Formula	Space group	Method	Remark	Maximum zone-center phonon frequency (no LO-TO splitting) [cm^-1]	measured
BaMn2Bi2	I4/mmm	r2SCAN+rVV10	without LO-TO splitting	188	-
monoclinic SrAs₂O₄	C2/m, no. 12	r2SCAN+rVV10	has imaginary modes; without LO-TO splitting	818	-
monoclinic Gd₃Lu₁₃O₂₄	C2, no. 5	r²SCAN	without LO-TO splitting	609	-
rhombohedral As₂Se₂S	R3m, no. 160	r2SCAN+rVV10	has imaginary modes; without LO-TO splitting	297	-
monoclinic Rb₃K₂PuO₆	C2/m, no. 12	r²SCAN	has imaginary modes; without LO-TO splitting	645	-
triclinic titanium azide trichloride (Ti(N₃)Cl₃)	P1̄, no. 2	r2SCAN+rVV10	without LO-TO splitting	2215	-
orthorhombic CsSnPS₄	Pnma, no. 62	r2SCAN+rVV10	has imaginary modes; without LO-TO splitting	586	-
rhombohedral indium sulphide (In₂S₃)	R3̄c, no. 167	r²SCAN	without LO-TO splitting	341	In2S3 (beta, I41/amd): highest zone-centre phonon 368 cm⁻¹ (300 K, Raman)
cubic cesium hexachloroprotactinate(IV) (Cs₂PaCl₆)	Fm3̄m, no. 225	r2SCAN+rVV10	without LO-TO splitting	309	-
SrSO4	P6422	r²SCAN	without LO-TO splitting	1156	SrSO4 (Pnma): highest zone-centre phonon 1190 cm⁻¹ (295 K, Raman spectroscopy)
monoclinic Ba₂V₃O₉	P2₁, no. 4	r2SCAN+U	without LO-TO splitting	935	-
tetragonal zirconium oxide (ZrO₂)	P4₂/nmc, no. 137	r²SCAN	without LO-TO splitting	647	highest zone-centre phonon 648 cm⁻¹ (tetragonal, powder, Raman spectroscopy)
tetragonal manganese(II) dicyanamide (MnC₄N₆)	P4₂/mnm, no. 136	r²SCAN	without LO-TO splitting	2327	-
A-site-ordered perovskite calcium copper ruthenate	-	r²SCAN	without LO-TO splitting	605	-
monoclinic Na₃ErV₂O₈	P2₁/c, no. 14	r²SCAN	has imaginary modes; without LO-TO splitting	959	-
hexagonal CaPt₅	P6/mmm, no. 191	r²SCAN	without LO-TO splitting	229	-
BaSb2B2O7	R32	r²SCAN	without LO-TO splitting	1009	-
orthorhombic KEuPS₄	Pnma, no. 62	r2SCAN+rVV10	has imaginary modes; without LO-TO splitting	579	-
Mg2SeS	I-42d	r²SCAN	without LO-TO splitting	335	-
SrHfSi2O7	C2	r²SCAN	without LO-TO splitting	984	-
SrAl2O4	Ama2	r²SCAN	has imaginary modes; without LO-TO splitting	932	-
tapiolite iron(II) tantalate	-	r2SCAN+U	without LO-TO splitting	890	-
rhombohedral LaAu₃F₁₂	R3̄c, no. 167	r²SCAN	without LO-TO splitting	634	-
rhombohedral scandium(III) telluride (Sc₂Te₃)	R3̄, no. 148	r2SCAN+rVV10	without LO-TO splitting	281	-